DFT results

Compound	Symmetry	Case	experiment	Functional	Remark	Result
Mo2Si3C5	R3m, rhombohedral	-0.5% axial strain in the [0001] direction	-	r²SCAN	without LO-TO splitting	maximum zone-center phonon frequency (no LO-TO splitting) 805 cm^-1
SrPtO3	Imma	-	-	HSE	-	ΔHf -1.47 eV atom⁻¹
Y2Zn6Mg	P-3m1	-	-	r²SCAN	-	D_calc 5.867 g cm⁻³; average nearest-neighbor distance ⟨dNN⟩ 2.700 Å; lattice parameter along the a axis 5.788 Å; lattice parameter c 5.798 Å; average Mg-site bond length (6 nearest neighbors) 2.714 Å
Ta2Si3C4Ge	I-4m2	-4.5% biaxial strain in the (110) plane	-	GGA-PBEsol	-	DOS within ~0.2 eV of EF 0.537 states/eV per atom; average in-plane normal stress (+ tensile, − compressive) -10.49 GPa
Y-Ni-Zn compound YNiZn4	R3m, rhombohedral	-	-	r²SCAN	without LO-TO splitting	maximum zone-center phonon frequency (no LO-TO splitting) 275 cm^-1
vanadium hafnium molybdenum carbide VHf2MoC4	Pmmm, orthorhombic	-	-	rev-vdW-DF2	-	DOS within ~0.2 eV of EF 0.441 states/eV per atom
CdSnAsSb	R3m, rhombohedral	in the ZnSnAsSb lattice	-	BEEF-vdW	-	theoretical electronic band gap 0.00 eV
Bi3S3O2	I4/mmm, tetragonal	+0.8% biaxial strain parallel to (001)	-	r2SCAN+D3(BJ)	-	elastic strain energy 1.646 meV/atom; average in-plane normal stress (+ tensile, − compressive) 1.591 GPa
alpha-cristobalite silica	-	-	electronic permittivity = 2.211 (in the basal plane), refractive index = 1.484 (α-cristobalite, at 589.2 nm), size of the birefringence = 0.003 (α-cristobalite, at 589 nm, approximate value)	r²SCAN	-	mean high-frequency relative permittivity 2.200; static refractive index n(0) averaged over directions 1.483; birefringence (ne − no) -0.003
SiCN2	Pmn21, orthorhombic	+2% biaxial strain parallel to (001)	-	PBEsol+D3(BJ)	-	mean high-frequency relative permittivity 5.600; static refractive index n(0) averaged over directions 2.366
SrCuGe	P63/mmc	-	-	r2SCAN+D3(BJ)-ATM	-	average volume per atom 23.0 Å³/atom
K2MoOF5	I4mm, tetragonal	-	-	optB88-vdW	without LO-TO splitting	maximum zone-center phonon frequency (no LO-TO splitting) 938 cm^-1
Ti-Ni-Cu-Al compound TiNiCuAl	F-43m, cubic	at 12 GPa	-	r²SCAN	without LO-TO splitting	maximum zone-center phonon frequency (no LO-TO splitting) 352 cm^-1
zirconium molybdenum sulfide ZrMoS4	Pm, monoclinic	-	-	DFT-LDA	-	average volume per atom 18.2 Å³/atom
Au3NbTe4	P-43m	-3% biaxial strain in the (110) plane	-	GGA-PBEsol	doubtful	mean high-frequency relative permittivity 12.24; static refractive index n(0) averaged over directions 3.499
Li2ScTlS2Se2	P1	-0.75% uniaxial strain along [010]	-	HSE	-	frequency of the lowest Γ-point optical mode (negative values denote imaginary frequencies) 66.02 cm^-1
barium magnesium telluride BaMg3Te4	P63/mmc, hexagonal	-	-	GGA-PBEsol	-	frequency of the lowest Γ-point optical mode (negative values denote imaginary frequencies) 25.77 cm^-1; mean high-frequency relative permittivity 8.610; static refractive index n(0) averaged over directions 2.934
SnFBr	C2/m, monoclinic	at 2 GPa	-	rVV10	-	average volume per atom 21.2 Å³/atom
zirconium tungstate	P-3m1, trigonal	-	-	r2SCAN+D3(BJ)	-	largest normal-mode wavenumber at the simulation cell's Brillouin-zone center 1052 cm^-1
CaPbF4	P4/mmm	-	-	r²SCAN	-	average volume per atom 15.3 Å³/atom
B3AlSb4	Pm, monoclinic	-	-	HISS	-	theoretical electronic band gap 0.59 eV
niobium nitride Nb4N5	I4/m, tetragonal	+1.6% biaxial strain parallel to (001)	-	LDA (VWN)	-	DOS within ~0.2 eV of EF 0.254 states/eV per atom
Hf-W-Al compound Hf2WAl3	R-3m, rhombohedral	+1.5% axial strain in the [0001] direction	-	GGA-PBEsol	-	frequency of the lowest Γ-point optical mode (negative values denote imaginary frequencies) 98.60 cm^-1
Y-Zn compound YZn2	Imma, orthorhombic	-	formation enthalpy = -143.8 kJ/mol, or -0.4968 eV/atom (powder, 298 K, zinc vapour pressure by dew point)	HSE	-	ΔHf -0.43 eV atom⁻¹